Calculated properties

r2SCAN meta-GGA predicts that Lu6In2O [Fm-3m] has a mean atomic volume of 23.1 A^3/atom. r2SCAN meta-GGA gives Fe2NiPt2Rh3 [Amm2] a density of electronic states g(E) within roughly 0.2 eV on either side of the Fermi level of 1.071 states/eV per atom, a spin polarisation of the electronic states near the Fermi level of -14.16 % and a largest local spin magnetic moment μ_spin of 3.151 Bohr magnetons. DFT (PBEsol) gives YbZn2P2 [P-3m1] a unit-cell parameter a of 3.980 Å, a theoretical density of 6.813 g/cm3 and a mean nearest-neighbor separation of 2.487 Å. Experiment gives YbZn2P2 (P-3m1) a = 4.035, c = 6.744 Å (diffraction). PET-OMat-S (machine-learned potential) gives ordered Mg0.5Cd0.5S0.75Se0.25 [C2] a mean atomic volume of 25.5 A^3/atom. DFT (PBEsol) gives BaGa2Te4 [Cccm] (constrained to the SrGa2Te4 lattice) (remark: doubtful: the gap is so narrow that the bands may be inverted) an orientationally averaged effective hole mass (harmonic average) of 0.278 m_0. r2SCAN meta-GGA predicts that Sc2CoNiZn2 [Pmma] has a R(589 nm) of 57.41 %, a 589 nm refractive index of 2.908, an optical extinction coefficient at a wavelength of 589 nm of 3.470, a 193 nm refractive index of 1.384 and an optical extinction coefficient at a wavelength of 193 nm of 1.730. GW (G₀W₀@r²SCAN) predicts that antifluorite K2ReCl6 [Fm-3m] (remark: not the ground state) has a calculated Eg of 3.65 eV. DFT (PBEsol) gives 1T-TaS2 [P-3m1] (+1% uniaxial strain along [11-20]) a density of electronic states g(E) within roughly 0.2 eV on either side of the Fermi level of 0.533 states/eV per atom and an average Fermi velocity of 5.075 10⁵ m/s.